Computed values

* rock salt AlAs: LDA volume 17.7 Å³/atom [measured: AlAs (F-43m): volume = 22.67 Å³/atom (diffraction)]
* HgScAu2Si2 (No. 38): HSE03 calculated band gap 0.00 eV
* Ba3B2Sn3O12 (No. 189): LDA (remark: doubtful: it includes the strain energy of another functional's geometry) formation energy -2.63 eV/atom
* Au2CdHfSe2Te2 (Fmm2), on the lattice of Ag2CdHfSe2Te2: DD-PBE0 calculated band gap 0.78 eV
* HfRhCo4 (No. 216), on the lattice of NbRhCo4: PBEsol lowest optical phonon at the zone centre (negative if imaginary) 142.4 cm⁻¹
* CsCuSe (No. 63): HSE06 (remark: doubtful: two programs disagree under PBEsol) lattice constant b 12.53 Å
* MgHfAg4 (No. 65): HSE03 density of states within about 0.2 eV of the Fermi level 0.358 states/eV per atom
* Tl2SBr3Cl3 (No. 42): LC-ωPBE (remark: doubtful: the cell and its end members may not have kept one structure) energy of mixing from Tl2SCl6 and Tl2SBr6 in the Fm-3m structure 2.887 meV/atom
* SrAg2S2 (No. 141): PBEsol mean electronic relative permittivity 6.795, long-wavelength refractive index (mean over directions) 2.607
* AgKH2 (No. 160): MACE-MPA-0+D3(BJ) (machine-learned potential) formation energy 0.20 eV/atom
* ordered Sn0.25Si0.75 (No. 8): r2SCAN lattice constant a 13.38 Å, lattice constant b 4.037 Å, lattice constant c 7.028 Å, density 3.603 g/cm³, mean distance to the nearest neighbour 2.415 Å, β of the conventional cell 99.80 °
* Ru2CuPtO8 (Immm): HSE06 density of states within about 0.4 eV of the Fermi level 0.255 states/eV per atom